Benchmark for C8H8N2O4S2 (P-1)

### Volume
| source | value | notes |
|---|---|---|
| r2SCAN+rVV10 | 10.55 Å³/atom | calculated |
| lab | 11.59 Å³/atom | 143 K, diffraction |